[HSE12s+SOC] sodium bismuthide (Na3Bi) (P-3c1, trigonal), (0001) face, 14.4 Å slab (remark: doubtful: the gap is so narrow that the bands may be crossed or inverted): calculated lowest direct bandgap = 0.043 eV [measured: Na3Bi (6-layer polytype, P63/mmc): band gap 0.07 eV (film, 3 layers, 4.5 K, scanning tunnelling spectroscopy)]
[DFT (r2SCAN)] CdZn3Se2Te2 (P3m1, trigonal): calculated lowest direct bandgap = 0.430 eV
[DFT (r2SCAN)] InAlN2 (Pna21), (010) surface, 16.6 Å film: calculated lowest direct bandgap = 1.737 eV [measured: Al0.5In0.5N (alloy, wurtzite, P63mc): optical gap 2.56 eV (film, sputtered on sapphire, degenerate n-type 10^20-10^21 cm-3, Burstein-Moss shifted)]
[DFT-PBEsol] (0 1 0) Pb2Cd2S3Te surface (Cm, monoclinic), 4.1 Å slab (remark: doubtful: the cells may differ in a second way, such as a distortion that only some of them made, so their differences needn't come from the stated change): calculated lowest direct bandgap = 2.368 eV
[hybrid DFT (HSE06)] (11-20) AgInSeTe surface (R3m, rhombohedral), 6.7 Å slab: calculated lowest direct bandgap = 1.220 eV
[MS1] KGaPo2 (I4/mcm, tetragonal): calculated lowest direct bandgap = 0.719 eV
[hybrid DFT (HSE06)] avogadrite (KBF4) (Pnma), (100) surface, 13.0 Å film: calculated lowest direct bandgap = 9.161 eV
[hybrid DFT (HSE06)] Ag2GeTe3 (Cmc21): calculated lowest direct bandgap = 0.725 eV
[HISS+SOC] (1 0 0) BaSrSi surface (Pnma, orthorhombic), 16.8 Å slab: calculated lowest direct bandgap = 0.534 eV
[HISS] orthorhombic SiP2 (Pnma): calculated lowest direct bandgap = 2.341 eV, direction-averaged hole mass mh (harmonic mean) = 0.708 m_0 [measured: smallest direct gap 2.26 eV (orthorhombic layered, polarisation-resolved reflectance contrast)]
[hybrid DFT (HSE06)] CdHg2Zn2S5 (R3m): calculated lowest direct bandgap = 1.255 eV
[hybrid DFT (HSE06)] YAl3O6 (C2/c, monoclinic): calculated lowest direct bandgap = 6.577 eV
[HISS] α-NaVO3 (C2/c), (001) surface, 11.1 Å film: calculated lowest direct bandgap = 5.492 eV [measured: bulk NaVO3 (C2/c): band gap 3.1 eV (powder, 295 K, diffuse reflectance)]
[hybrid DFT (HSE06)] tin telluride (SnTe) (Pnma, orthorhombic), two-dimensional (2D) nanosheet, 3-layer: calculated lowest direct bandgap = 0.969 eV [measured: SnTe (ferroelectric distorted rock salt, 1 unit cell thick, Fm-3m): band gap 1.5 eV (few layers, film, 0.63 nm, (001) face, 4.7 K, scanning tunneling spectroscopy)]
[HISS] (0 1 0) Ag2HgSiSeTe3 surface (Cm, monoclinic), 8.8 Å slab: calculated lowest direct bandgap = 2.302 eV
[hybrid DFT (HSE06)] cadmium sulfide (CdS) (R3m, rhombohedral), (11-20) face, 4.1 Å slab: calculated lowest direct bandgap = 3.243 eV [measured: bulk CdS (P63mc): band gap 2.4 eV (295 K)]
[hybrid DFT (HSE06)] CdHfF6, (001) thin film, around 8 angstroms thick, outermost fluorine swapped out for hydrogen: calculated lowest direct bandgap = 4.200 eV
[rev-vdW-DF2] (11-20) Ca4N2BrI surface (R-3m, rhombohedral), 9.3 Å slab: calculated lowest direct bandgap = 1.040 eV
[HSE12] (1 0 0) Mg2Zn3Te5 surface (I-4m2, tetragonal), 8.8 Å slab: calculated lowest direct bandgap = 3.131 eV
[DFT (LDA)] (0 1 0) K2HgTe2 surface (C2/m, monoclinic), 10.6 Å slab: calculated lowest direct bandgap = 1.520 eV
[DFT (r2SCAN)] MgZn3S4 (Cm, monoclinic): calculated lowest direct bandgap = 2.940 eV [measured: Zn0.75Mg0.25S (alloy, P63mc): band gap 3.95 eV (film, 300 K, optical transmission)]
[hybrid DFT (HSE06)] (1 0 0) RbKSc2As2O surface (I4mm, tetragonal), 4.3 Å slab: calculated lowest direct bandgap = 1.254 eV
[mTASK] (1 0 0) GaAl4P4As surface (Imm2, orthorhombic), 7.8 Å slab: calculated lowest direct bandgap = 2.435 eV
[hybrid DFT (HSE06)] CuIn2Se3Cl (Cm, monoclinic): calculated lowest direct bandgap = 1.323 eV
[GW (G0W0@r2SCAN)] BSe (Fmm2), sheet, 3 layers: calculated lowest direct bandgap = 4.368 eV
[DFT (r2SCAN)] (0 0 1) BaSn2O3 surface (Imma, orthorhombic), 5.1 Å slab: calculated lowest direct bandgap = 1.722 eV
[HISS] YHOS (P21/m), (010) surface, 7.7 Å film: calculated lowest direct bandgap = 4.616 eV
[hybrid DFT (HSE06)] (1 0 0) MgHgTe2 surface (Pmn21, orthorhombic), 6.9 Å slab: calculated lowest direct bandgap = 2.222 eV
[HSEsol+SOC] (11-20) SrNiH6 surface (R-3m, rhombohedral), 11.6 Å slab: calculated lowest direct bandgap = 2.810 eV
[hybrid DFT (HSE06)] HgZn4STe4 (R3m, rhombohedral): calculated lowest direct bandgap = 0.701 eV
[HSE06+D3(BJ)] AgPbI3 (Cmc21, orthorhombic), two-dimensional (2D) nanosheet, 2-layer: calculated lowest direct bandgap = 3.169 eV
[hybrid DFT (HSE06)] RbLiGeF6 (P312): calculated lowest direct bandgap = 8.717 eV